Computed values

CoNa4O4 (P-42_1c); GGA-PBE; formation energy: -1.27 eV atom⁻¹
Mn3OC2N4 (R-3m); PBEsol, on the structure from r²SCAN; electronic part of the relative permittivity from the PBEsol functional: 8.09
TlLiS (P2_13); r²SCAN; theoretical density: 5.69 g/cm^3; energy relative to competing phases: 80 meV atom⁻¹; cohesive energy of the solid: 3.10 eV atom⁻¹
AlLuSe3 (Pnma); r²SCAN+rVV10; theoretical density: 5.32 g/cm^3; energy relative to competing phases: 7 meV atom⁻¹; cohesive energy of the solid: 4.83 eV atom⁻¹
NaTl2Bi (P4/mmm); GGA-PBEsol; theoretical density: 9.45 g/cm^3; total density of states (TDOS) at E_F: 0.63 per eV per atom
AlAuNiNb5 (Fmmm); r²SCAN; theoretical density: 9.25 g/cm^3; energy relative to competing phases: 58 meV atom⁻¹; cohesive energy of the solid: 5.67 eV atom⁻¹; total density of states (TDOS) at E_F: 0.88 per eV per atom
BiBaKCl6 (P-31c); r²SCAN; formation energy: -1.98 eV atom⁻¹
Be2Os4Si3 (Cmmm); r²SCAN; formation energy: -0.33 eV atom⁻¹
NiW2C2 (I4/mmm); r²SCAN; formation energy: 0.16 eV atom⁻¹
AgLiF6 (Fm-3m); GGA-PBE; formation energy: -1.27 eV atom⁻¹
LaMnAsO6 (P312); r²SCAN; formation energy: -2.38 eV atom⁻¹
LuRbS2 (P6_3/mmc); r²SCAN+rVV10; total magnetic moment per atom: 0.00 Bohr magnetons per atom
Bi3NaO4Br2 (Amm2); r²SCANh; formation energy: -1.41 eV atom⁻¹
SbSeBr (Pnma); HSEsol; formation energy: -0.47 eV atom⁻¹
Cs2Ag2F9 (I4/m); r²SCAN; calculated VBM–CBM gap: 0.97 eV
Hg3SO4 (P-1); r²SCAN+D4; average volume per atom: 17.9 Å3/atom
orthorhombic NaClO4 (Cmcm); HSE; calculated VBM–CBM gap: 7.84 eV
CsAlCl4 (Pnma); r²SCAN+rVV10; total magnetic moment per atom: 0.00 Bohr magnetons per atom
LaGdPt (Pnma); r²SCAN; G-modulus: 16 GPa; modulus of elasticity in tension: 43 GPa
Ta2SrO6 (P4/mmm); GGA-PBEsol; theoretical density: 7.38 g/cm^3
BaB2O4 (P2_12_12_1); r²SCAN; calculated VBM–CBM gap: 5.81 eV; vs experimental value: BaB2O4 (R3c): optical gap = 6.43 eV
Sr2CaNbN3 (Cmcm); HSE; calculated E_g (direct): 1.59 eV
AgMgSc (P4/nmm); r²SCAN; G-modulus: 35 GPa; modulus of elasticity in tension: 87 GPa
SnNi3Li4O8 (C2/m); r²SCAN+U; formation energy: -1.69 eV atom⁻¹
LaP3O9 (C222_1); an optimally tuned hybrid with spin-orbit coupling; calculated VBM–CBM gap: 9.67 eV
BaLi2Si2 (I4/mmm); r²SCAN; formation energy: -0.34 eV atom⁻¹
Cu2ZnB2S5 (C2); HSEsol; average volume per atom: 14.8 Å3/atom
InAl3P4 (Pm); HSE; calculated E_g (direct): 2.46 eV; theoretical density: 3.06 g/cm^3; energy relative to competing phases: 19 meV atom⁻¹
BeCO3 (R-3c); HSE; calculated E_g (direct): 6.88 eV; theoretical density: 3.22 g/cm^3
CsF3 (P4/mmm); r²SCAN+rVV10; calculated E_g (direct): 1.73 eV
Ni2FeLa (C2/m); r²SCAN; total magnetic moment per atom: 0.71 Bohr magnetons per atom
BaMo6Se2S6 (R-3); GGA-PBE; calculated VBM–CBM gap: 0.00 eV